Calculations on monoclinic V2Au (space group C2/m, No. 12) (-0.5% biaxial strain in the (100) plane) with r2SCAN yield a V/N of 14.5 Å³/atom.
With N12, we obtain for hexagonal SrFe2O6 (space group P63/mcm, No. 193) (remark: not the ground state) a V/N of 12.2 Å³/atom.
Calculations on tetragonal Ti5V2 (space group I4/mmm, No. 139) with r2SCAN yield a V/N of 16.2 Å³/atom.
Calculations on tetragonal CuGa2Te4 (space group I-42m, No. 121) (started as I-42m) with HSE06 yield a V/N of 29.4 Å³/atom.
Calculations on SnTe (space group P63/mmc) (started as wurtzite) with SevenNet-l3i5 (machine-learned potential) yield a V/N of 41.4 Å³/atom. Experiment gives SnTe (Fm-3m) a volume of 31.45 Å³/atom (diffraction).
Calculations on ReWS4 (space group R3m) with rev-vdW-DF2 yield a V/N of 17.8 Å³/atom.
With rev-vdW-DF2, we obtain for monoclinic TaCdI4 (space group C2/m, No. 12) (remark: doubtful: the cells may be in different spin or electronic states, so their differences needn't come from the stated change) a V/N of 34.5 Å³/atom.
Calculations on monoclinic sulfur(IV) oxide (space group P21, No. 4) (at 1.5 GPa) with r²SCAN+D3(BJ) yield a V/N of 15.6 Å³/atom. In experiments on SO2 (Aea2) at ambient pressure, the volume is 18.45 Å³/atom (143 K, diffraction).
Calculations on monoclinic Sc2SSe2 (space group C2/m, No. 12) with PBEsol yield a V/N of 22.2 Å³/atom.
With r2SCAN, we obtain for monoclinic silver indium ditelluride (space group P21, No. 4) a V/N of 34.2 Å³/atom. In experiments on AgInTe2 (I-42d), the volume is 33.02 Å³/atom (diffraction).
With PBEsol, we obtain for monoclinic Y4STe5 (space group C2/m, No. 12) a V/N of 31.1 Å³/atom.
With r2SCAN, we obtain for tetragonal Ti2Fe2Rh2InAl (space group P-4m2, No. 115) a V/N of 13.8 Å³/atom.